First-principles data

Ga₄SnS₇ (Pc)
functional: r²SCAN
lattice parameter along the a axis: 7.312 Å
b: 6.415 Å
unit cell dimension c: 12.522 Å
observed: a = 7.269, b = 6.361, c = 12.408 Å (293 K, X-ray diffraction, on the paper's own axes)

monoclinic germanium phosphide
functional: r2SCANh
lattice parameter along the a axis: 16.476 Å
b: 3.620 Å
unit cell dimension c: 9.662 Å
β: 107.51 deg
observed: a = 15.195, b = 3.634, c = 9.194 Å (single crystal, single-crystal X-ray diffraction, on the paper's own axes)

Ce2O3 (P-3m1)
functional: vdW-DF3-opt2
lattice parameter along the a axis: 3.818 Å
unit cell dimension c: 5.984 Å
observed: a = 3.88, c = 6.06 Å (D5_2 type, trigonal)

C15 LaRh2 (Fd-3m)
functional: LDA
lattice parameter along the a axis: 7.517 Å
observed: a = 7.646 Å (C15, X-ray diffraction)

TbB₂ (terbium diboride) (P6/mmm)
functional: r2SCAN+D3
lattice parameter along the a axis: 3.288 Å
unit cell dimension c: 3.889 Å
observed: a = 3.29, c = 3.878 Å (AlB2 type)

chalcopyrite cadmium germanium phosphide (I4̄2d)
functional: MS2
lattice parameter along the a axis: 5.740 Å
unit cell dimension c: 10.786 Å
observed: a = 5.741, c = 10.775 Å (chalcopyrite, 298 K)

OsTe₂ (osmium ditelluride) (Pa3̄)
functional: OFR2
lattice parameter along the a axis: 6.404 Å
observed: a = 6.38 Å (C2 (pyrite type), diffraction)

K₂PdSe₁₀ (Pbam)
functional: HSE06+D3
lattice parameter along the a axis: 8.164 Å
b: 16.196 Å
unit cell dimension c: 10.735 Å

shandite Co₃Sn₂S₂
functional: r2SCAN+rVV10
lattice parameter along the a axis: 5.334 Å
unit cell dimension c: 12.967 Å
observed: a = 5.361 Å (rhombohedral, 180 K)

L12 CrPt₃ (Pm3̄m)
functional: MS2
lattice parameter along the a axis: 3.862 Å
observed: a = 3.873 Å (diffraction)

Laves phase CsBi₂
functional: r2SCAN+rVV10
lattice parameter along the a axis: 9.688 Å
observed: a = 9.76 Å (C15 Cu2Mg type)

Ba₂HgS₅ (Pnma)
functional: revTPSS
lattice parameter along the a axis: 12.189 Å
b: 8.688 Å
unit cell dimension c: 8.417 Å
observed: a = 12.19, b = 8.677, c = 8.371 Å (293 K, diffraction, on the paper's own axes)

cubic rubidium manganese fluoride
functional: GGA-PBEsol
lattice parameter along the a axis: 4.207 Å
observed: a = 4.25 Å

HfRh3 (Pm-3m)
functional: r²SCAN
lattice parameter along the a axis: 3.912 Å
observed: a = 3.912 Å (Cu3Au type)

hexagonal MnPtGa (P63/mmc)
functional: r2SCANh
lattice parameter along the a axis: 4.341 Å
unit cell dimension c: 5.612 Å
observed: a = 4.328, c = 5.576 Å (diffraction)

PbFeO(BO₃) (Pnma)
functional: B3LYP
lattice parameter along the a axis: 7.446 Å
b: 6.054 Å
unit cell dimension c: 8.285 Å
observed: a = 6.984, b = 5.974, c = 8.345 Å (diffraction, on the paper's own axes)

3R-zirconium dichloride
functional: revPBE
remark: it relaxed far from the starting structure
lattice parameter along the a axis: 3.441 Å
unit cell dimension c: 26.313 Å
observed: a = 3.382, c = 19.38 Å (diffraction)

CaBi₂ (Cmcm)
functional: r2SCAN+rVV10
lattice parameter along the a axis: 4.734 Å
b: 17.195 Å
unit cell dimension c: 4.503 Å
observed: a = 4.721, c = 4.619 Å (ZrSi2-type orthorhombic, 273 K, Cmcm setting, powder X-ray diffraction, on the paper's own axes)

Sr2SnSe5 (P21212)
functional: optB86b-vdW
lattice parameter along the a axis: 12.134 Å
b: 16.524 Å
unit cell dimension c: 8.582 Å
observed: a = 12.028, b = 16.541, c = 8.611 Å (293 K, diffraction, on the paper's own axes)

CsCl-type LaAg
functional: B3LYP
lattice parameter along the a axis: 3.897 Å
observed: a = 3.815 Å (295 K)

ThRh3 (Pm-3m)
functional: vdW-DF-cx
lattice parameter along the a axis: 4.081 Å
observed: a = 4.11 Å (AuCu3 type, polycrystal, 298 K, about 2% off stoichiometry, Rh-poor, X-ray powder diffraction)

cubic zirconia (Fm3̄m)
functional: LAK
lattice parameter along the a axis: 5.133 Å
observed: a = 5.07 Å (fluorite)

delafossite palladium cobaltate (R3̄m)
functional: HSE06+D3
lattice parameter along the a axis: 2.801 Å
unit cell dimension c: 17.539 Å
observed: a = 2.83, c = 17.73 Å (3R delafossite, 300 K)

Hg7InS6Cl5 (P-1)
functional: MS2
lattice parameter along the a axis: 7.491 Å
b: 10.677 Å
unit cell dimension c: 13.840 Å
α: 109.44 deg
β: 105.81 deg
lattice angle γ: 92.79 deg

Ag₈GeS₆ (Pna2₁)
functional: rVV10
remark: it relaxed far from the starting structure
lattice parameter along the a axis: 15.416 Å
b: 7.561 Å
unit cell dimension c: 10.732 Å
observed: a = 15.147, b = 7.47, c = 10.585 Å (298 K, powder XRD, on the paper's own axes)

half-Heusler MnPtSn (F-43m)
functional: GGA-PBE
lattice parameter along the a axis: 6.217 Å
observed: a = 6.25 Å (cubic half-Heusler, 300 K, powder XRD)

BaSnS2 (P21/c)
functional: optB88-vdW
lattice parameter along the a axis: 6.138 Å
b: 12.260 Å
unit cell dimension c: 6.282 Å
β: 96.17 deg
observed: a = 6.092, b = 12.162, c = 6.246 Å (monoclinic, P21/c setting, powder XRD, on the paper's own axes)

Nowotny chimney-ladder Mn₁₅Si₂₆
functional: vdW-DF3-opt2
lattice parameter along the a axis: 5.472 Å
unit cell dimension c: 64.905 Å
observed: a = 5.525 Å (298 K)

B2 RuGa (Pm-3m)
functional: vdW-DF3-opt2
lattice parameter along the a axis: 3.011 Å
observed: a = 3.01 Å (CsCl type)

CsErZnTe₃ (Cmcm)
functional: rVV10
lattice parameter along the a axis: 4.429 Å
b: 16.709 Å
unit cell dimension c: 11.703 Å
observed: a = 4.36, b = 16.706, c = 11.534 Å (153 K, diffraction, on the paper's own axes)

orthorhombic lanthanum indate
functional: optB88-vdW
lattice parameter along the a axis: 5.995 Å
b: 8.289 Å
unit cell dimension c: 5.754 Å
observed: a = 5.933, b = 8.22, c = 5.712 Å (powder XRD, on the paper's own axes)

Co2FeGa (Fm-3m)
functional: r2SCAN+D4
lattice parameter along the a axis: 5.654 Å
observed: a = 5.751 Å (powder X-ray diffraction)